Calculated properties

| Formula | Symmetry | System | Method | Remark | Result | experimental value |
|---|---|---|---|---|---|---|
| Pb2SnSe2Te | I4/mmm | (110) surface, 9.2 Å film | DFT-LDA | - | calculated lowest direct bandgap 0.205 eV | - |
| wurtzite AlN | P63mc | Ga substituting for Al, under +2.4% of biaxial strain in the (0001) plane, 1 in 36 | HSEsol | - | calculated largest spacing between adjacent energy levels near the Fermi level 4.915 eV; calculated ε(lowest unoccupied) − ε(highest occupied) 4.915 eV | undoped AlN (wurtzite, P63mc): band gap = 6.2 eV (300 K, direct) |
| trigonal NiPtSi(11-20) | P3m1 | 7.8 Å slab | RPBE | - | electron work function 4.7 eV | - |
| monoclinic BaCClNS | P21/m | - | GLLB-SC | - | calculated VBM–CBM gap 6.2 eV | - |
| monoclinic Si6TaVZr | P2 | - | DFT (PBEsol) | - | V/N 14 Å3/atom | - |
| cubic Cs7F8K | Fm-3m | - | DFT (r2SCAN) | - | heat of formation -2.9 eV/atom | - |
| tetragonal FeTe | P4/nmm | - | rev-vdW-DF2 | - | V/N 21 Å3/atom | FeTe (P63/mmc): volume = 17.67 Å³/atom (diffraction) |
| SnSi3CGe3 | Cm | - | PET-MAD-S 1.6 (machine-learned potential) | - | Debye temperature from elastic wave velocities 428.8 K | - |
| orthorhombic O5Pb2STi2 | Amm2 | - | r2SCAN+rVV10 | doubtful | electron band mass 1.01 mₑ | - |
| BiAs | R3m | (11-20) surface, 12.6 Å film | PET-OMat-S (machine-learned potential) | - | E_surf 0.4 J m⁻² | - |
| monoclinic AlGa5N6 | Cm | neutral missing Ga atom (site 2 of 5), simulation box of 36 atoms | PBE0@PBE | - | calculated largest spacing between adjacent energy levels near the Fermi level 1.569 eV; calculated ε(lowest unoccupied) − ε(highest occupied) 1.109 eV; net spin magnetic moment per cell 3 μ_B; maximum spin magnetic moment on a single atom 0.226 μ_B | - |
| Al8C3Si3 | P-1 | - | PBEsol+D3 | - | DOS near E_F (about ±0.4 eV) 0.262 states/eV per atom | - |
| orthorhombic FePTa | Pnma | - | DFT-LDA | - | V/N 12 Å3/atom | - |
| monoclinic LuNbO8ScTa | P2 | - | DFT (PBE) | - | V/N 12 Å3/atom | - |
| orthorhombic CoPt(001) | Pmma | 4.6 Å slab | DFT (PBEsol) | - | E_surf 2.0 J m⁻² | - |
| InGaAlSb3 | P3m1 | - | DFT (PBEsol) | - | V/N 31 Å3/atom | - |
| orthorhombic ClInO | Pmmn | 2D sheet, 2-layer slab | PBEsol+D3 | - | ionization energy 7.7 eV | - |
| monoclinic Bi2Sb2SeTe5 | Cm | - | DFT (r2SCAN) | doubtful: it includes the strain energy of another functional's geometry | heat of formation -0.2 eV/atom | - |
| tetragonal NiP4Pb3(100) | I-42m | 11.9 Å slab | DFT (r2SCAN) | doubtful: it includes the strain energy of another functional's geometry | E_surf 0.3 J m⁻² | - |
| tetragonal CoFe2V | P4/mmm | - | DFT (PBEsol) | doubtful | lowest optical-branch frequency at the BZ center (negative for an imaginary mode) 158.6 cm^-1 | - |
| rhombohedral CoNiSi4 | R-3m | - | DFT (PBEsol) | - | DOS near E_F (about ±0.2 eV) 0.187 states/eV per atom | - |
| GaInS2 | - | 2D sheet | hybrid DFT (HSE06) | doubtful | ionization energy 7.1 eV | - |
| tetragonal O2Zr(101) | - | 8.8 Å slab | SevenNet-0+D3(BJ) (machine-learned potential) | - | E_surf 1.3 J m⁻² | O2Zr (tetragonal, P42/nmc): mean surface energy = 0.9 J/m² (powder, nanostructure, surface enthalpy, nanocrystalline, area from XRD crystallite size, oxide melt solution calorimetry) |
| monoclinic CNNb4 | P21/m | substitutional Hf on the Nb site (next to 3 C), with 6.25% hafnium | DFT (PBEsol) | - | DOS near E_F (about ±0.4 eV) 0.447 states/eV per atom | - |
| monoclinic Cl6KNb | P21 | substitutional Hf on the Nb site, on 1 of 4 sublattice sites | DFT (PBE) | - | calculated largest spacing between adjacent energy levels near the Fermi level 1.927 eV; calculated ε(lowest unoccupied) − ε(highest occupied) 0.000 eV | - |
| trigonal GaInP2 | P3m1 | neutral P antisite on the In site, 36 atoms per supercell, pure elements as reference | DFT (PBEsol) | - | E_form 1.7 eV | - |
| tetragonal InMgRuZr | P4mm | - | DFT (PBE) | - | DOS near E_F (about ±0.2 eV) 0.516 states/eV per atom; average Fermi velocity 4.165 10⁵ m/s | - |
| rhombohedral Au4BiSn | R3 | - | DFT (PBE) | - | DOS near E_F (about ±0.4 eV) 0.337 states/eV per atom | - |
| orthorhombic GeSi3Sn2(100) | Imm2 | film thickness: 4.1 Å, termination: H | DFT (PBEsol) | - | surface energy γ relative to the bulk crystal and gas-phase H2 0.213 J m⁻² | - |
| monoclinic Ni4TiW | C2/m | - | DFT (PBEsol) | - | shortest nearest-neighbor distance 2.511 Å | - |
| SnGe2SeTe2 | P3m1 | neutral Sn-on-Ge antisite (6-fold site), 24-atom cell | DFT (PBEsol) | - | calculated largest spacing between adjacent energy levels near the Fermi level 0.258 eV; calculated ε(lowest unoccupied) − ε(highest occupied) 0.258 eV | - |
| MgCu2-type Al2Sc | - | substitutional Mg on the Sc site, on 1 of 8 sublattice sites | PET-MAD-S 1.6 (machine-learned potential) | - | substitutional energy 1.4 eV | - |